Calculated properties

InGa3N2As2 (space group Cm) by r²SCAN → volume per atom 17.9 A^3/atom
anti-Ruddlesden–Popper Ca4As2O (space group I4/mmm) by r²SCAN → volume per atom 22.8 A^3/atom
Mg2Sc2Cu (space group I4/mmm, #139) by PET-OMAD-S (machine-learned potential) → volume per atom 20.3 A^3/atom
In3Au6BiSb2 (space group Cm) by r²SCAN → volume per atom 23.6 A^3/atom
Fr3KCl4 (space group Cmmm, #65) by r²SCAN → volume per atom 42.0 A^3/atom
ordered Cd0.25Zn0.75Se0.125S0.625Te0.25 (space group Cm, #8) by HSE06 → volume per atom 23.8 A^3/atom
Pb2TeS (space group Pmmm) by rev-vdW-DF2 → volume per atom 30.5 A^3/atom
CaLaNi4Ge2 (space group P-6m2, #187) by PET-OMat-S (machine-learned potential) → volume per atom 18.0 A^3/atom
RbHg2InTe4 (space group I222, #23) by r²SCAN → volume per atom 39.7 A^3/atom
ZnBa2CuO4 (space group P4/mmm, #123) by r²SCAN → volume per atom 17.5 A^3/atom
YW4Cu3O12 (space group Im-3, #204) by MACE-MPA-0 (machine-learned potential) → volume per atom 11.7 A^3/atom
WZnAl2 (space group I-4m2, #119) by r²SCAN → volume per atom 14.5 A^3/atom
V3Se2S2 (space group Cm, #8) by PBEsol → volume per atom 15.8 A^3/atom
CoIn2 (space group I4/mcm, #140) by MACE-MPA-0 (machine-learned potential) → volume per atom 18.9 A^3/atom [measured: CoIn2 (Fddd): volume = 18.46 Å³/atom (diffraction)]
TaW2 (space group P21/m) by r²SCAN → volume per atom 16.5 A^3/atom
ordered Hf0.5Zr0.5TiAs (space group Cmcm, #63) by OFR2 → volume per atom 17.2 A^3/atom
Ti2WCo3Ge3 (space group Amm2) by PET-OMat-S (machine-learned potential) → volume per atom 13.7 A^3/atom
Ir3Rh (space group P6_3/mmc, #194) by PBEsol → volume per atom 13.9 A^3/atom
HfTi3C2N2 (space group C2/m) by PET-OMat-S (machine-learned potential) → volume per atom 10.5 A^3/atom
Au5Ag2 (space group C2/c, #15) by MACE-MPA-0 (machine-learned potential) → volume per atom 18.0 A^3/atom
Pd3Cu4 (space group Fmmm, #69) by PBEsol (remark: doubtful: it relaxed to a cell whose proportions differ from the given one's by over 8%) → volume per atom 12.8 A^3/atom
Cr3Ir (space group Immm, #71) by rMS-RPBEl → volume per atom 12.1 A^3/atom [measured: Cr3Ir (Pm-3n): volume = 12.85 Å³/atom (diffraction)]
MoIr3Al2 (space group P4/mmm, #123) by PBEsol → volume per atom 13.7 A^3/atom
MnCoNi2Al4 (space group P4/mmm, #123) by r²SCAN (remark: doubtful: a missing or small moment may come from starting with too little spin, or none) → volume per atom 11.7 A^3/atom